At the r2SCAN level, LiNbPtZn (space group No. 216) shows a calculated VBM–CBM gap of 0.57 eV.
At the TASK level, Cu₂CrSe₄ (space group No. 121) (+2% axial strain in the [001] direction) shows a calculated VBM–CBM gap of 0.25 eV.
At the PBEsol level, Co3B (space group I-42m) shows a calculated VBM–CBM gap of 0.00 eV. In the lab, Co3B (Pnma) shows a band gap of 0 eV (a metal, no gap).
At the HSE06 level, PbCd₂S₃ (space group No. 156) shows a calculated VBM–CBM gap of 2.01 eV.
According to HSE06, CdZnGe₂As₄ (space group No. 82) (+1.6% axial strain in the [001] direction) has a calculated VBM–CBM gap of 0.71 eV.
At the r2SCAN+rVV10 level, C₂₀H₁₆Br₂ (space group No. 2) (+1.5% equibiaxial strain in (001)) shows a calculated VBM–CBM gap of 3.26 eV.
According to PBEsol, an isolated sheet of CoCl₂ (cobalt chloride) has a calculated VBM–CBM gap of 0.00 eV.
According to HSE06, Ge₃S₄Te₂ (space group No. 164) has a calculated VBM–CBM gap of 0.00 eV.
According to HSE06, RbLiZnS₂ (space group No. 119) has a calculated VBM–CBM gap of 3.66 eV.
According to HSE06, MoBr₄ (molybdenum tetrabromide) (space group No. 12) has a calculated VBM–CBM gap of 0.00 eV.
According to RS-DDH, β-TeO2 (space group Pbca) has a calculated VBM–CBM gap of 3.86 eV. As measured, it has an optical gap of 3.7 eV (optical absorption).
At the HSE12s level, Sc₄Ag₂InAl (space group No. 166) shows a calculated VBM–CBM gap of 0.00 eV.
At the HISS level, MnIrPt₆ (space group No. 139) (biaxially strained by +2.4% in the (001) plane, cell otherwise fixed) shows a calculated VBM–CBM gap of 0.00 eV.
At the r2SCAN level, RbLiRhF₆ (space group No. 149) shows a calculated VBM–CBM gap of 0.38 eV.
According to optB88-vdW, Zr₃Ir₂RhAl₃ (space group No. 189) has a calculated VBM–CBM gap of 0.00 eV.
At the MS-PBEl level, PdPt₅ (space group No. 12) (-2.25% axial strain in the [010] direction) shows a calculated VBM–CBM gap of 0.00 eV.